{"formula": "BaCoO3", "sg": "P212121", "xc": "r2SCAN", "enthalpy of formation [eV atom⁻¹]": -1.9}
{"formula": "Fe5Li4O24P6", "sg": "P-1", "xc": "r2SCAN", "enthalpy of formation [eV atom⁻¹]": -2.2}
{"formula": "B2NbV2", "sg": "P4/mbm", "xc": "r2SCAN", "enthalpy of formation [eV atom⁻¹]": -0.8}
{"formula": "KLaTcO4", "sg": "P4/nmm", "xc": "r2SCAN", "enthalpy of formation [eV atom⁻¹]": -2.5}
{"formula": "BNbRe2", "sg": "Pnma", "xc": "r2SCAN", "enthalpy of formation [eV atom⁻¹]": -0.4}
{"formula": "B13Li3N14", "sg": "P1", "xc": "r²SCANh", "enthalpy of formation [eV atom⁻¹]": -1.3}
{"formula": "CdSe4SnTl2", "sg": "I-42m", "xc": "r²SCAN+rVV10", "enthalpy of formation [eV atom⁻¹]": -0.6}
{"formula": "AlB2O6Sc", "sg": "R-3", "xc": "r2SCAN", "enthalpy of formation [eV atom⁻¹]": -3.1}
{"formula": "CaNi(TeO3)2", "sg": "P-1", "xc": "r²SCAN+U", "enthalpy of formation [eV atom⁻¹]": -1.7}
{"formula": "Li5Mn3O8", "sg": "P1", "xc": "r2SCAN", "enthalpy of formation [eV atom⁻¹]": -2.2}
{"formula": "CuNd2Zn", "sg": "Fm-3m", "xc": "r2SCAN", "enthalpy of formation [eV atom⁻¹]": -0.2}
{"formula": "Cl3S2", "sg": "P-1", "xc": "r²SCAN+D4", "enthalpy of formation [eV atom⁻¹]": -0.2}
{"formula": "BiF6KPb", "sg": "P-6", "xc": "PBE", "enthalpy of formation [eV atom⁻¹]": -2.5}
{"formula": "Bi2O2Se", "sg": "P-3m1", "experiment": "Bi2O2Se (I4/mmm): formation enthalpy = -438 kJ/mol (give or take 0.035, at 298 K, from decomposition pressures)", "xc": "r²SCAN+D4", "enthalpy of formation [eV atom⁻¹]": -1.0}
{"formula": "Li2ZrF6", "sg": "P-31m", "xc": "HSE06", "enthalpy of formation [eV atom⁻¹]": -3.6}
{"formula": "BaMgSi", "sg": "P-62m", "xc": "r2SCAN", "enthalpy of formation [eV atom⁻¹]": -0.3}